First-principles data

crystal	symmetry	case	functional	result	experimental value
MgGa2SiN4	I-42m	-	DD-r²SCANH with spin-orbit coupling	calculated bandgap 4.92 eV	-
monoclinic In1 Pb2 Se4 Tl1	C2/m, No. 12	-	r²SCAN	net spin moment 0.00 μB per atom	-
cubic Au1 Li1 Zn2	Fm-3m, No. 225	-	r²SCAN	current spin polarization (I$_{maj}$ − I$_{min}$)/(I$_{maj}$ + I$_{min}$) 0.00 %; min. plasma freq. over all directions 8.98 eV; ħω_p (largest principal component) 8.98 eV; ρ$_{0λ}$ 8.5 10⁻¹⁶ Ω m²; resistivity–mean free path product along the most favorable axis 8.5 10⁻¹⁶ Ω m²; (ρλ)_max (worst axis) 8.5 10⁻¹⁶ Ω m²	-
tetragonal gallium(III) phosphate (GaPO$_4$)	I-4, No. 82	-	r²SCAN+rVV10	net spin moment 0.00 μB per atom	-
monoclinic Br1 Dy1 I3 In1	P2$_1$/c, No. 14	-	r²SCAN+rVV10	pressure coefficient of the mean refractive index 103.32 10⁻³ per GPa; max. stress optical coefficient (SOC) 50.36 per TPa; maximum acousto-optical figure of merit n⁶p²/(ρv³) for longitudinal sound waves 281.50 10⁻¹⁵ s³/kg; maximum Brillouin figure of merit n⁷p²/(ρv) 1884.2 10⁻⁹ m² s/kg	-
rhombohedral lithium metaarsenate (LiAsO$_3$)	R3c, No. 161	carriers: electrons	PBEsol, with HSE06's band energies	acoustic-mode share of the resistance to electron transport, to the nearest 5 percent 10 %; conduction-band density-of-states mass from the HSE06 band structure 0.62 m0	-
Sc3C4	P4/mcc	-	r²SCAN	calculated bandgap 0.00 eV	-
SnBrF	Pnma	-	DD-r²SCANH with spin-orbit coupling	calculated bandgap 4.73 eV	-
15R-zinc monosulfide	R3m, No. 160	-	r²SCAN	atomic volume 19.6 A^3/atom	volume 19.85 Å³/atom (15-layer polytype, diffraction)
CaBi	P63/mmc	-	rev-vdW-DF2	E$_f$ -0.82 eV per atom	-
monoclinic Cd4 F2 O7 Si2	P2$_1$/c, No. 14	-	r²SCAN	net spin moment 0.00 μB per atom	-
monoclinic Be2 H1 P1	P2$_1$/m, No. 11	-	r²SCAN+rVV10	calculated density 1.89 g cm⁻³; formation energy with respect to competing phases 86 meV/atom; energy of cohesion 3.57 eV per atom	-
Be2SiO4	I-42d	-	harmonic phonons in HSE06 (as a correction to r²SCAN's)	lowest ω$_{opt}$(Γ) from HSE06 (< 0 if imaginary) 303 cm-1; ω$_{max}$(Γ) (HSE06, no LO-TO splitting) 957 cm-1; lowest phonon frequency at cell-doubling wavevectors (HSE06, negative if imaginary) 176 cm-1; HSE06 most negative phonon frequency (0 if no imaginary modes) 0 cm-1; HSE06 phonon cutoff frequency ω$_{max}$ 1107 cm-1; average vibrational frequency calculated with the HSE06 hybrid functional 595 cm-1	-
PbYMn2Te8	P4mm	wavelength: 633, thickness: 10	r²SCAN+rVV10, for the best-conducting or the mean polarisation	lowest plasmon resonance energy (max-conductivity or avg. polarization) 2.03 eV	-
In6WO12	R-3	temperature: 300	Boltzmann equation in r²SCAN	BTE-calculated mean phonon thermal conductivity κ$_{ph}$ at 300 K using the r²SCAN functional 3.40 W/(m K); r2SCAN BTE phonon thermal conductivity κ$_{ph}$ in the direction of poorest heat conduction at 300 K 3.10 W/(m K); ratio of largest to smallest principal lattice thermal conductivity at 300 K from the phonon Boltzmann equation at the r²SCAN level 1.29; mean fractional phonon linewidth ⟨Γ/ω⟩ at T = 300 K from r²SCAN 4.0 %; wave-like tunneling fraction of the lattice thermal conductivity at 300 K calculated with r2SCAN 20 %	-
monoclinic Al1 Dy2 O6 V1	P2$_1$/c, No. 14	-	r²SCAN+U	calculated density 7.75 g cm⁻³; formation energy with respect to competing phases 8 meV/atom	-